Simulation summary

Crystal; Symmetry; System; lab value; Theory; Remark; Result
Mn2CoNi; P4/mmm, no. 123; -; -; PET-OMat-S (machine-learned potential); -; bulk modulus 168 GPa
ordered HgSe0.5Te0.5; P-4m2, no. 115; -; -; MACE-MPA-0 (machine-learned potential); -; lowest optical phonon at the zone centre (negative if imaginary) 20.56 cm⁻¹
LiMgN; Pnma; -1.5% biaxial strain in the (100) plane; unstrained LiMgN (alloy, Fm-3m): band gap 3.3 eV; GGA-PBE; -; calculated smallest direct gap 2.322 eV
ScTaO4; P-4m2, no. 115; -; -; r²SCAN; doubtful; mean electron effective mass 0.74 m_e
W3Ag; P2/m, no. 10; (001)-plane biaxial strain: +1%; -; GGA-PBE; -; "density of states within about 0.2 eV of the Fermi level 0.659 states/eV per atom; energy relative to the unstrained cell 3.199 meV/atom; mean in-plane stress, positive in tension 3.163 GPa"
Mg3Zn5O8; Pm; Pm order with 42% unlike pairs; -; PBE0; -; calculated band gap 4.12 eV
InMnO3; P63/mmc, no. 194; ↑↓↑↓ spin stacking of (0001) planes; InMnO3 (hexagonal manganite, P63cm): ordered moment 3.25 μB (for Mn, 1.5 K, neutron powder diffraction); GGA-PBE; -; "density of states within about 0.2 eV of the Fermi level 0.174 states/eV per atom; largest spin moment on one atom 3.451 μB"
cubic SrVO3; Pm-3m, no. 221; -; -; BLYP; doubtful; net magnetic moment 0.06 μB/atom
Na3PaF8; I4/mmm; -; -; r²SCAN; -; "lowest optical phonon at the zone centre (negative if imaginary) 59.85 cm⁻¹; mean electronic relative permittivity 2.192; long-wavelength refractive index (mean over directions) 1.480; birefringence (extraordinary less ordinary index) -0.011"
AlB5N5P; Cm, no. 8; -; -; r2SCAN+D3(BJ); -; calculated band gap 0.00 eV
Sn5SiGe6; P3m1, no. 156; -; -; GGA-PBEsol; -; volume 27.3 Å³/atom
GaAl2N3; Cm, no. 8; uniaxial strain ∥ [100]: -3.6%; -; GGA-PBE; -; "hole mass (harmonic mean over directions) 0.631 m_e; energy relative to the unstrained cell 13.24 meV/atom; uniaxial stress, positive in tension -10.59 GPa"
B2 MgY; Pm-3m, no. 221; -; volume 27.20 Å³/atom (diffraction); r²SCAN; -; volume 27.7 Å³/atom
Mn5NiSnGe; Amm2, no. 38; -; -; BLYP; -; "density of states within about 0.2 eV of the Fermi level 0.859 states/eV per atom; spin polarisation near the Fermi level 8.04 %; largest spin moment on one atom 2.094 μB"
Fe2CoB; I-4; -; -; GGA-PBE; -; formation energy -0.21 eV/atom
Zn2PBr; -; 2D slab, uniaxial ε = -1.5% along the shortest lattice translation; -; r2SCAN+D3(BJ); doubtful; ionization energy 4.21 eV